Computed values

C12H8AuN5O3 (C2), -0.75% equibiaxial strain in (001) / r²SCAN+D4+SOC (remark: doubtful) / hole mass (harmonic mean over directions) 2.173 m_e
NbGeO4 (Cmmm), +1% equibiaxial strain in (001) / DFT-PBEsol / calculated band gap 0.0 eV
ZnHgMg2Te4 (Cm) / GW (G0W0@HSE06) / calculated band gap 2.2 eV
WTaB (P4/mbm) / PBEsol+SOC / density of states within about 0.4 eV of the Fermi level 0.375 states/eV per atom
CaSb2RuO6 (R3), -1.5% uniaxial deformation along [0001] / OFR2 / magnetic moment 0.2 μB/atom
ZnMgRu2Cr (Pmmn), +0.75% equibiaxial strain in (100) / hybrid DFT (HSE06) / volume 14 Å³/atom
CaSiF6 (R-3) / DFT (r2SCAN) (remark: doubtful: it relaxed to a cell whose proportions differ from the given one's by over 8%) / volume 13 Å³/atom
AlAgSiTe4 (I-4) / B1WC / calculated smallest direct gap 2.518 eV
RbLi2CrO4 (I-42m), spins alternating (110) planes / hybrid DFT (HSE06) / largest spin moment on one atom 0.975 μB
PtCo3Fe3Mn (Pmm2), +0.8% equibiaxial strain in (010) / DFT-PBEsol / volume 12 Å³/atom
V2SnHf2S10 (P-3m1) / DFT-PBEsol / magnetic moment 0.1 μB/atom
Al3Ni2Cr (P4/mmm), -2% equibiaxial strain in (001) / BEEF-vdW (remark: not the ground state) / density of states within about 0.4 eV of the Fermi level 0.652 states/eV per atom / largest spin moment on one atom 1.934 μB
Ni5Pt4Fe2Mn2 (Cm) / r²SCAN+rVV10 (remark: doubtful: it includes the strain energy of another functional's geometry) / formation energy -0.3 eV/atom
beta-HfBaP2O8 / DFT (LDA) (remark: doubtful) / hole mass (harmonic mean over directions) 2.495 m_e
MoNbS2Se2 (R3m) / vdW-DF-cx / density of states within about 0.2 eV of the Fermi level 0.486 states/eV per atom
Al3Cr4Ta (P4/mmm) / DFT-PBEsol (remark: doubtful) / magnetocrystalline anisotropy (positive for an easy axis) 0.338 meV/atom / magnetocrystalline anisotropy per volume (positive for an easy axis) 3.912 MJ/m³
V5C3P2 (R-3m) / DFT-PBEsol / density of states within about 0.2 eV of the Fermi level 0.612 states/eV per atom
MoNi2Ge2Si4 (C222) / DFT (r2SCAN) / density of states within about 0.2 eV of the Fermi level 0.531 states/eV per atom
HfSrO3 (Cmcm), +2% uniaxial deformation along [100] / WC / calculated smallest direct gap 3.706 eV [lab value: HfSrO3 (Pnma): band gap 6.1 eV (film, spectroscopic ellipsometry)]
Pt5Mn3 (P2/m), -0.5% equibiaxial strain in (001) / DFT (r2SCAN) / density of states within about 0.4 eV of the Fermi level 0.513 states/eV per atom / largest spin moment on one atom 3.956 μB
CoVSi (Pnma), [100], [010] shear strain component = +1.8% / DFT (r2SCAN) / mean distance to the nearest neighbour 2.304 Å / shortest distance from V to its first shell of neighbours 2.474 Å / longest distance from V to its first shell of neighbours 3.124 Å
Al7Cu6Co (P2/m), +1.5% (001) biaxial strain, out-of-plane dimension fixed / r²SCAN+rVV10 (remark: doubtful: the k-mesh, or the interpolation on it, may be too coarse) / density of states within about 0.4 eV of the Fermi level 0.251 states/eV per atom
Zn3Cu4 (Immm) / PET-OMAD-S (machine-learned potential) / volume 12 Å³/atom
Bi2ZrTi3P2 (P3m1), at the lattice parameters of Hf3ZrBi2P2 / PET-OMat-S (machine-learned potential) / elastic constant C44 52.20 GPa / Poisson's ratio (Hill average) 0.231 / longitudinal speed of sound in a polycrystal 4.184 km/s / transverse speed of sound in a polycrystal 2.476 km/s / elastic Debye temperature 292.8 K
CdAg2GeS2Se2 (Fmm2) / GW (G0W0@r²SCAN) / calculated band gap 1.1 eV
Ir4MnLu2As3 (P-4m2) / MGGAC (remark: not the ground state) / density of states within about 0.2 eV of the Fermi level 0.423 states/eV per atom / spin polarisation near the Fermi level -27.88 % / largest spin moment on one atom 3.519 μB
PtNiCo2Hf4 (Pm), P = 20 GPa / hybrid DFT (HSE06) / calculated band gap 0.0 eV
GaAgLa2 (Fm-3m), at the lattice parameters of La2AgSi / PET-OMAD-S (machine-learned potential) / elastic constant C11 60.70 GPa / elastic constant C12 62.37 GPa / elastic constant C44 22.35 GPa
ZnCu2GeS4 (Pmn2_1), P = 12 GPa / DFT-PBEsol / onset of strong absorption (10 per μm) 2.498 eV / reflectance at 589 nm 29.20 % / refractive index at 589 nm 3.322 / extinction coefficient at 589 nm 0.295 / refractive index at 193 nm 2.524 / extinction coefficient at 193 nm 1.980 [lab value: ZnCu2GeS4 (I-4) at ambient pressure: refractive index 2.65 (at 886 nm, variable-angle spectroscopic ellipsometry)]
Ga4C3 (R-3m), at the lattice parameters of Al4C3 / SevenNet-0 (machine-learned potential) / elastic constant C44 46.18 GPa / Poisson's ratio (Hill average) 0.342 / longitudinal speed of sound in a polycrystal 6.204 km/s / transverse speed of sound in a polycrystal 3.038 km/s / elastic Debye temperature 447.8 K
In4GeP2Te (I-42m) / DFT-PBEsol / bulk modulus 53 GPa
Ga2Ni4FeMn (P4/mmm) / MACE-MPA-0 (machine-learned potential) / elastic constant C44 106.8 GPa / Poisson's ratio (Hill average) 0.307 / longitudinal speed of sound in a polycrystal 5.523 km/s / transverse speed of sound in a polycrystal 2.912 km/s / elastic Debye temperature 422.2 K